Computed values

## SnClI [C2/m]
r2SCAN+rVV10 results
density: 4.449 g cm⁻³
average nearest-neighbor distance ⟨d_NN⟩: 2.771 angstrom
avg. distance from Sn to its 7 NNs: 3.187 angstrom

## chalcopyrite MgSiP2
HSEsol results
volume: 20 Å3/atom
experimental value: volume 20.65 Å³/atom (diffraction)

## Zn5Hg3S5Se3 [P3m1], (0001) biaxial strain, ε = -1.2%
DFT (r2SCAN) results
volume: 23 Å3/atom

## HfAuLi2 [F-43m]
hybrid DFT (HSE06) results
DOS near E_F (about ±0.2 eV): 1.150 states/eV per atom
⟨v_F⟩: 1.881 10⁵ m/s

## Ga3In3SSe5 [Cm], (001) biaxial strain, ε = +1%
HSE06+D3(BJ) results
calculated direct band gap: 1.485 eV
elastic strain energy: 1.079 meV per atom
mean in-plane stress σ_∥ (positive = tensile): 0.657 GPa

## BiZnTe [Pmn2_1], fixed NiBiTe cell
DFT (r2SCAN) results
remark: doubtful
DOS near E_F (about ±0.2 eV): 0.397 states/eV per atom

## Li2KAsBr6 [R-3]
DFT (PBEsol) results
Debye temperature from elastic constants: 159.6 K

## Zn3Ge3P3SbAs2 [Cm]
MACE-MPA-0 (machine-learned potential) results
bulk modulus B: 55 GPa

## Ga3P3Te4Se2 [P-1]
hybrid DFT (HSE06) results
enthalpy of formation: 0.1 eV per atom

## NbS2F2 [P-1], at 4 GPa
r2SCAN+D3(BJ) results
largest Nb–ligand distance in the first coordination shell: 2.126 angstrom
volume change: -8.351 %

## In5N2AsSb2 [R3m]
DFT (PBEsol) results
remark: without LO-TO splitting
ω_max(Γ): 505 cm^-1

## Sn3Rh3Zr3Li2Na [Imm2], at p = 12 GPa
HISS results
calculated direct band gap: 2.062 eV

## Ca4SrO5 [C2/m]
r2SCAN+D4 results
calculated direct band gap: 4.357 eV

## Zn2Mg2SeTe3 [P-4m2]
DFT (r2SCAN) results
CBM effective mass: 0.18 m0

## YZrTi2P2 [I4mm]
DFT (r2SCAN) results
bulk modulus B: 128 GPa

## Ti4InGeC2 [P-6m2]
PET-MAD-S 1.6 (machine-learned potential) results
volume: 14 Å3/atom

## B2 PdCu [Pm-3m]
r2SCAN+rVV10 results
DOS near E_F (about ±0.4 eV): 1.101 states/eV per atom

## SbPO4 [Cmcm]
hybrid DFT (HSE06) results
calculated direct band gap: 5.185 eV

## Pt2ZrS2Se4 [P3m1], [11-20]–[1-100] shear strain: +3%
vdW-DF2 results
elastic strain energy: 3.027 meV per atom
τ: 1.296 GPa

## SnAg2BeSe4 [I-4]
PET-MAD-S 1.6 (machine-learned potential) results
isotropic shear modulus μ (Hill approximation): 17.82 GPa
E_VRH: 47.97 GPa
C11: 70.80 GPa
C12: 46.05 GPa
C13: 43.62 GPa
C33: 60.74 GPa

## Zn2Sb [P6_3/mmc], fixed Au2Sb cell
hybrid DFT (HSE06) results
DOS near E_F (about ±0.2 eV): 0.408 states/eV per atom

## Ta2Nb3C2N3 [P-6m2]
DFT (PBEsol) results
remark: without LO-TO splitting
ω_max(Γ): 696 cm^-1

## CaBaS2 [P6_3/mmc]
DFT (LDA) results
remark: without LO-TO splitting
ω_max(Γ): 319 cm^-1

## TiSi5C6 [P3m1]
GFN1-xTB (tight binding) results
CBM effective mass: 1.44 m0

## ZnNb5 [P-62m], fixed Zr5Zn cell
optB86b-vdW results
DOS near E_F (about ±0.2 eV): 1.481 states/eV per atom

## SrPd2Ga [R-3m]
DFT (PBEsol) results
Debye temperature from elastic constants: 229.1 K

## Ga6Se5S [P3m1]
rVV10 results
calculated band-gap energy: 0.4 eV

## LaNiO2 [P4/mmm]
DFT (r2SCAN) results
remark: doubtful
volume: 13 Å3/atom

## PtPdTi6 [Pm-3], (110) biaxial strain, ε = +0.75%
DFT (r2SCAN) results
remark: without LO-TO splitting
ω_max(Γ): 297 cm^-1

## In3B2NP4 [R3m]
DFT (PBEsol) results
enthalpy of formation: 0.1 eV per atom

## ilmenite-type SnCaO3
DFT (r2SCAN) results
volume: 13 Å3/atom
experimental value: volume 13.29 Å³/atom (diffraction)

## A15 SnNb3 [Pm-3n], +1.6% strain along [001], no Poisson relaxation
DFT (r2SCAN) results
DOS near E_F (about ±0.2 eV): 1.281 states/eV per atom
elastic strain energy: 1.640 meV per atom
uniaxial stress σ (positive in tension): 2.899 GPa